Simulation summary

Q: What does MACE-MPA-0 (machine-learned potential) give for the (100) face of NiFe in C2/m, No. 12 (slab thickness = 12.2 Å)?
A: The surface energy is 2.2 J/m2.

Q: What does DFT-LDA give for B(C) (next to 6 Nb) in TiNb3Al2C2 in P3m1, No. 156 (1 out of 8)?
A: The substitution energy is 0.5 eV.

Q: What does SevenNet-0+D3(BJ) (machine-learned potential) give for Cu2WP2Cl2 in Fmm2, No. 42?
A: The volume is 22 Å³/atom.

Task: estimate the r2SCAN+rVV10 result for a sheet of Sb2SeTe2 in R3m, No. 160 (2 ML) (remark: doubtful).
Answer: electron affinity 4.0 eV

Q: What does PBE+D3(BJ) give for the (10-10) face of In3AlGa2P3As3 in P31m, No. 157 (slab thickness = 18.5 Å)?
A: The surface energy is 0.6 J/m2.

Task: estimate the GGA-PBEsol result for the (010) surface of BaH2 in Pnma (8.2 Å film).
Answer: calculated smallest direct gap 2.612 eV

Task: estimate the PET-OMAD-S (machine-learned potential) result for the (11-20) surface of Zn2SSe in P3m1 (5.9 Å film).
Answer: surface energy 0.4 J/m2

Task: estimate the GGA-PBE result for neutral Cu(i) in paratellurite (TeO2) (24-atom host supercell).
Answer: calculated widest gap near the Fermi level 1.393 eV and calculated gap between filled and empty levels 0.000 eV
Experimentally, TeO2 (P41212) has an optical gap of 3.69 eV (from a Tauc plot for an indirect gap, at room temperature, by diffuse reflectance, on a powder).

Task: estimate the HSE06@PBE result for a sheet of Bi2Sb2STe5 in Pm, No. 6 (3 ML) (remark: doubtful).
Answer: electron affinity 4.7 eV

Task: estimate the GGA-PBEsol result for a (10-10) film of SnCu (~11 Å thick).
Answer: work function 4.4 eV

Task: estimate the GGA-PBEsol result for Al2TaNbO8 in P2, No. 3.
Answer: mean electron effective mass 2.41 m_e

Task: estimate the DFT-LDA result for Zr2TaC3 in P-3m1 (remark: doubtful: it includes the strain energy of another functional's geometry).
Answer: formation energy -0.9 eV/atom

Q: What does GGA-PBE give for TaNb2N3 in P-62m, No. 189?
A: The density of states within about 0.4 eV of the Fermi level is 0.105 states/eV per atom.

Q: What does GGA-PBE give for InScGaAlO6 in Cm, No. 8?
A: The mean electron effective mass is 0.34 m_e.

Task: estimate the GGA-PBE result for N(C) (4-fold site) in WSiC2 in R3m, No. 160 (1 out of 14).
Answer: substitution energy -1.5 eV

Task: estimate the GGA-PBEsol result for the (110) face of TiTaAl2 in Pmmm, No. 47 (slab thickness = 9.3 Å).
Answer: mean distance to the nearest neighbour 2.754 Å, distance between the film's outermost nuclei 7.211 Å and shortest distance between two atoms 2.711 Å

Task: estimate the AM05 result for the (110) face of PtF4 in Fdd2, No. 43 (slab thickness = 6.8 Å).
Answer: electron affinity 8.1 eV

Task: estimate the DFT-LDA result for neutral Ta(Nb) (site 1 of 2) in Ti4TaNb2Al9 in Pmmm, No. 47 (32-atom host supercell).
Answer: mean outward shift of the defect site's first shell of neighbours -0.004 Å and largest shift of a host atom 0.011 Å

Task: estimate the r2SCAN meta-GGA result for the (010) face of W3Mo2Si10 in Fmmm, No. 69 (slab thickness = 7.8 Å).
Answer: work function 4.6 eV

Task: estimate the GGA-PBE result for CoNiCu in C2/m, No. 12.
Answer: density of states within about 0.2 eV of the Fermi level 0.928 states/eV per atom, spin polarisation near the Fermi level -64.86 % and largest spin moment on one atom 1.646 μB

Q: What does GGA-PBE give for LaNbO4 in I41/a?
A: The formation energy is -3.1 eV/atom.

Task: estimate the rev-vdW-DF2 result for a sheet of GeBi2Te4 in R3m, No. 160 (1 ML) (remark: doubtful).
Answer: ionization energy 4.8 eV

Q: What does GGA-PBEsol give for C substituting for N (next to 3 Hf and 3 Ti) in HfZrTiN3 in P3m1 (1 in 12)?
A: The density of states within about 0.4 eV of the Fermi level is 0.323 states/eV per atom.

Q: What does PBE+D3(BJ) give for Cu2SSe in P3m1, No. 156?
A: The density of states within about 0.4 eV of the Fermi level is 0.347 states/eV per atom.

Q: What does vdW-DF-C09 give for the (010) face of ZrGa2 in Cmmm, No. 65 (slab thickness = 19.5 Å)?
A: The density of states within about 0.2 eV of the Fermi level is 0.367 states/eV per atom.

Q: What does revPBE give for HfTa2O6 in I4/mmm, No. 139?
A: The density of states within about 0.2 eV of the Fermi level is 0.978 states/eV per atom.

Task: estimate the r2SCAN meta-GGA result for Cl(Te) in zinc blende CdTe (1 out of 16).
Answer: lattice constant a 6.557 Å, mean distance from the doped site to its 4 nearest neighbours 2.823 Å and change in volume per atom -0.043 %

Task: estimate the rSCAN result for Nb2CSn MAX phase.
Answer: density of states within about 0.4 eV of the Fermi level 0.463 states/eV per atom

Task: estimate the DFT-LDA result for the (010) face of Sc2AlIn3N6 in C2/m, No. 12 (slab thickness = 4.8 Å).
Answer: mean distance to the nearest neighbour 2.096 Å, distance between the film's outermost nuclei 3.175 Å and shortest distance between two atoms 2.047 Å

Task: estimate the GGA-PBE result for the (11-20) face of PtNiCuAl2 in P3m1, No. 156 (slab thickness = 8.1 Å).
Answer: work function 4.5 eV

Q: What does r2SCAN meta-GGA give for the (110) face of Ta2RuCo in P4/mmm, No. 123 (slab thickness = 4.3 Å)?
A: The work function is 4.4 eV.

Task: estimate the GGA-PBE result for Ta4C3N in Fmm2, No. 42.
Answer: density of states within about 0.4 eV of the Fermi level 0.627 states/eV per atom